Task: estimate the HISS+SOC result for the (101̄0) surface of AgTaS₂ (P6₃/mmc) (11.4 Å slab).
Answer: theoretical band gap 0.00 eV

Task: estimate the HSE result for the (110) surface of AgP₃O₈ (C2/m) (12.3 Å slab).
Answer: theoretical band gap 4.36 eV

Task: estimate the HSE result for Al₂NP (Pmn2₁).
Answer: theoretical band gap 1.06 eV

Task: estimate the r²SCAN result for the (100) surface of AlPt₂CaGe (P4/nmm) (4.1 Å slab).
Answer: theoretical band gap 0.00 eV

Q: What does HSE give for the (100) surface of ZnBaO₂ (Pnma) (11.9 Å slab)?
A: The theoretical band gap is 2.28 eV.

Q: What does optB88-vdW give for GaAlInAs₂Sb (P1)?
A: The theoretical band gap is 0.21 eV.

Task: estimate the HSE12 result for the (110) surface of Al₄NiPtRu₂ (P4/mmm) (10.6 Å slab).
Answer: theoretical band gap 0.00 eV

Q: What does HISS give for Bi₂Sb₄S₃Te₆ (Cm)?
A: The theoretical band gap is 0.77 eV.

Q: What does N12-SX give for an ultrathin sheet of Al₂Se₅ (C2/m) (number of layers: 1)?
A: The theoretical band gap is 2.41 eV.

Task: estimate the HSE result for a slab model of the (100) surface of GaAu₅Ba₂ (roughly 10 angstroms thick, using the ordered phase's crystallographic axes, outermost gold atoms replaced by silver).
Answer: theoretical band gap 0.00 eV

Task: estimate the PBEsol+DMFT result for an ultrathin sheet of V₂ZrTe₆ (C2/m) (number of layers: 2).
Answer: theoretical band gap 0.00 eV

Q: What does LDA give for the (110) surface of Al₂AsBi (I4̄2d) (10.6 Å slab)?
A: The theoretical band gap is 0.51 eV.

Task: estimate the HSE result for ordered Ga₀.₅In₀.₅Sb₀.₅As₀.₅ (P1).
Answer: theoretical band gap 0.17 eV

Q: What does HSE give for the (010) surface of SnPb₂Se₃ (Cmmm) (9.1 Å slab)?
A: The theoretical band gap is 0.75 eV.
Measurements on SnPb2Se3 (alloy, Fm-3m) find a band gap of 0.1 eV (film, doped, 2 K, infrared Landau-level magneto-spectroscopy).

Q: What does HSE give for the (112̄0) surface of ZnAu₃ (P6̄m2) (8.7 Å slab)?
A: The theoretical band gap is 0.00 eV.

Task: estimate the optB88-vdW result for ZrAg5 (C2/m).
Answer: theoretical band gap 0.00 eV

Q: What does r²SCAN give for Ga₂Zn₂MgSr (C2/m)?
A: The theoretical band gap is 0.00 eV.

Task: estimate the HSE result for the (001) surface of AuPd₂Zr₂ (Cmcm) (9.7 Å slab).
Answer: theoretical band gap 0.00 eV

Task: estimate the HSE result for the (010) surface of ordered PbCdS₁.₅Te₀.₅ (Cm) (6.1 Å slab) (remark: doubtful: the cells may differ in a second way, such as a distortion that only some of them made, so their differences needn't come from the stated change).
Answer: theoretical band gap 2.24 eV

Task: estimate the r²SCAN result for the (100) surface of TiIrAu (C2/m) (13.1 Å film).
Answer: theoretical band gap 0.00 eV

Q: What does GLLB-SC give for gamma-CuI?
A: The theoretical band gap is 2.61 eV.
As measured, it has a band gap of 2.95 eV (298 K).

Task: estimate the r²SCAN+D3(BJ) result for an ultrathin sheet of PtSn₂S₆ (C2/m) (number of layers: 1).
Answer: theoretical band gap 1.74 eV

Task: estimate the r²SCAN+SOC result for the (100) surface of Sc₄SbTe₃ (I4/mmm) (5.8 Å slab).
Answer: theoretical band gap 0.00 eV

Task: estimate the HSE result for the (100) surface of LaPd7As2 (I4/mmm) (6.2 Å film).
Answer: theoretical band gap 0.00 eV